DFT results

Within r²SCAN+rVV10, Zn2AlPS2 (Imm2, #44) is found to have a maximum eigenvalue of the hole effective-mass tensor of 7.97 m_0, an energy separation to the next band at the valence band maximum of 0.12 eV, a minimum direct CB1–CB2 splitting near the CBM of 0.81 eV and a smallest energy separation to the next band among states near the valence band maximum of 0.06 eV.

cobalt(II) fluoride (CoF2) (P4_2/mnm, #136) was studied in HSE, where its calculated energy band gap equals 5.03 eV.

Within r²SCAN+rVV10, KMgBr2Cl (Cmcm, #63) is found to have a ρ of 3.30 g/cm3, an energy above the convex hull of competing phases of 13 meV/atom and an energy of cohesion of 3.38 eV per atom.

Within DD-r²SCANH with spin-orbit coupling, Cs3SbSe4 (R3c) is found to have an excess of the smallest direct bandgap over the fundamental bandgap at the DD-r2SCANH level of 0.00 eV.

Within r²SCAN, LiSnN (R-3m, #166) is found to have a total magnetic moment per atom of 0.00 Bohr magnetons per atom.

CrB-type HfAl (wavelength: 633, thickness: 10) was studied in r²SCAN+rVV10, from the optical spectrum, where its Drude plasma frequency equals 4.83 eV.

KCuAl2Te4 (Ama2, #40) was studied in HSE, where its calculated E_g^dir equals 1.58 eV.

Within r²SCAN, Lu3SnC (Pm-3m, #221) is found to have a formation energy from the elements of -0.77 eV per atom.

GaSnO(BO3) (Pbcn, #60) was studied in HSE, where its calculated energy band gap equals 2.47 eV.

Within r²SCAN+rVV10, TiCu2Zn (Fm-3m, #225) is found to have a cell volume per atom of 12.9 Å³ per atom.

Within r²SCAN, Y3Cu2Si4 (P-62m, #189) is found to have an integrated solar absorptance A_sol of an optically flat surface of 50 %, a plasmonic quality factor −ε_1/ε_2 at 633 nm of 0.00, a reflectance (633 nm) of 50 %, a luminous transmittance in daylight (10 nm film) of 28 %, a reflectivity difference ΔR between polarisations at λ = 633 nm of 4 points and a principal plasma energy ratio ħω_p,mid/ħω_p,max of 0.97.

CaSnTe2 (Pm) was studied in r²SCAN+rVV10, where its min. optical phonon freq. (Γ point) equals 20 cm-1 and its ω_max(Γ) with LO–TO splitting equals 181 cm-1.

LuAgSe2 (P-421m) was studied in HSE, where its calculated E_g^dir equals 1.89 eV.

Within r²SCAN, potassium bicarbonate (KHCO3) (P1, #1) (remark: without LO-TO splitting) is found to have a highest phonon wavenumber at q = 0 (without LO–TO splitting) of 3308 cm-1.

Within r²SCAN with independent particles and r²SCAN's gap, where absorption reaches 1 per μm, Li2Cd3SiSb4 (I-42m) is found to have an optical absorption edge taken at α = 1 μm⁻¹ of 0.67 eV.

Within the Bethe-Salpeter equation (on r²SCAN's bands), NaTaSeF4 (Cc, #9) is found to have a BSE binding energy of the lowest singlet exciton of 1.516 eV, an energy of the first bright exciton relative to the lowest singlet exciton of 0.000 meV, an energy spacing from the lowest singlet exciton (S_1) to the first nondark one of 0.000 meV, a first bright exciton's total oscillator strength of 1.66 per nm³, a lowest bright exciton oscillator strength for optimally polarised light of 5.0 per nm³ and an E(S_1) − E(T_1) of 229.2 meV.

Within r²SCAN+rVV10, SrAs (R-3m) is found to have a formation energy from the elements of -1.25 eV per atom.

Within r²SCAN, LiMnSe2 (P-6m2) is found to have a cell volume per atom of 21.7 Å³ per atom.

Zr2CuSb3 (P-4m2) was studied in GGA-PBEsol, where its ρ_ph(300 K) along the most conductive axis equals 32.71 μΩ·cm, its maximum-to-minimum directional resistivity ratio equals 4.06, its phonon contribution to the electrical resistivity at 77 K (Ziman formula) equals 7.88 μΩ·cm, its temperature coefficient of the phonon-limited resistivity at room temperature equals 0.35 % per K, its τ_Drude(300 K) equals 9.2 fs and its DFT-PBEsol intraband plasma frequency equals 3.49 eV.

lanthanum niobate (LaNbO4) (P2_1/c, #14) was studied in HSE, where its calculated energy band gap equals 4.79 eV. Experiment gives LaNbO4 (monoclinic fergusonite, C2/c) a band gap of 4.35 eV (powder, UV-vis diffuse reflectance).

CsAgCl2 (I-4m2, #119) was studied in r²SCAN+rVV10, where its cell volume per atom equals 29.7 Å³ per atom. Measurements on CsAgCl2 (Cmcm) find a volume of 29.84 Å³/atom (diffraction).

Within r²SCAN+rVV10, TlScTe2 (R-3m, #166) is found to have a lowest optic-mode frequency ω_opt,min of 45 cm-1, an ω_max(Γ) with LO–TO splitting of 250 cm-1 and an in-phase vibration frequency of Tl and its periodic replicas of 46 cm-1.

KBi3O6 (R3, #146) was studied in r²SCAN, for one domain at 0 K, where its absolute value of the piezoelectric charge constant d_33 along the c axis equals 42.8 pC/N.

Within r²SCAN, Heusler Cu2ZrAl (Fm-3m, #225) is found to have a cell volume per atom of 14.9 Å³ per atom.

cubic Cs2CuSbCl6 was studied in HSE, where its total magnetic moment per atom equals 0.00 Bohr magnetons per atom.

Within r²SCAN+rVV10, chalcopyrite magnesium germanium arsenide is found to have a total magnetic moment per atom of 0.00 Bohr magnetons per atom.

Within r²SCAN, L12 scandium trialuminide is found to have an integrated solar absorptance A_sol of an optically flat surface of 40 %, a plasmonic quality factor −ε_1/ε_2 at 633 nm of 0.00 and a reflectance (633 nm) of 59 %.

Within r²SCAN, Na2Be3O4 (C2, #5) is found to have a high-frequency dielectric constant ε_∞ of 2.71, a lowest optic-mode frequency ω_opt,min of 143 cm-1, an ω_max(Γ) with LO–TO splitting of 1120 cm-1 and a reciprocal effective permittivity for polarons (1/ε∞ − 1/ε0) of 0.244.

Within GGA-PBEsol, BaCu2P2 (I4/mmm) is found to have a formation energy from the elements of -0.59 eV per atom.

SrGaSi (P-6m2, #187) was studied in r²SCAN+rVV10, where its total magnetic moment per atom equals 0.00 Bohr magnetons per atom.

Within r²SCAN, rubidium tungstate (Rb2WO4) (Cmcm, #63) (remark: without LO-TO splitting) is found to have a highest phonon wavenumber at q = 0 (without LO–TO splitting) of 942 cm-1.

Within r²SCAN+rVV10, ThSiTe (P4/nmm, #129) is found to have a total magnetic moment per atom of 0.00 Bohr magnetons per atom.